{"formula": "cubic perovskite potassium niobium oxide", "case": "+1.2% [111] uniaxial strain", "xc": "HSE03", "calculated smallest direct gap [eV]": 3.043}
{"formula": "lead titanium oxide", "sg": "#38", "case": "in the PbZrO3 lattice", "xc": "PBE", "calculated smallest direct gap [eV]": 2.847}
{"formula": "VSeS", "sg": "#187", "xc": "PBE+D3(BJ)", "density of states within about 0.4 eV of the Fermi level [states/eV per atom]": 0.494, "spin polarisation near the Fermi level [%]": -12.90, "largest spin moment on one atom [μB]": 0.766}
{"formula": "4H-silicon carbide", "case": "(0001) in-plane biaxial strain of +2.25%", "xc": "non-SCC DFTB (tight binding)", "volume [Å³ per atom]": 11.0, "expt.": "unstrained SiC (R3m): volume = 10.33 Å³/atom (diffraction)"}
{"formula": "RbSn2N3O12", "sg": "#148", "xc": "PBEsol", "hole mass (harmonic mean over directions) [m_e]": 2.811}
{"formula": "ZrTiSeS3O2", "case": "two-dimensional structure", "xc": "PBEsol", "hole mass (harmonic mean over directions) [m_e]": 0.287}
{"formula": "CaMg3H8", "sg": "Immm", "case": "at 6 GPa", "xc": "MACE-MPA-0 (machine-learned potential)", "volume [Å³ per atom]": 10.1}
{"formula": "NbV2Si6", "sg": "#21", "case": "P = 6 GPa", "xc": "MACE-MPA-0 (machine-learned potential)", "volume [Å³ per atom]": 13.0}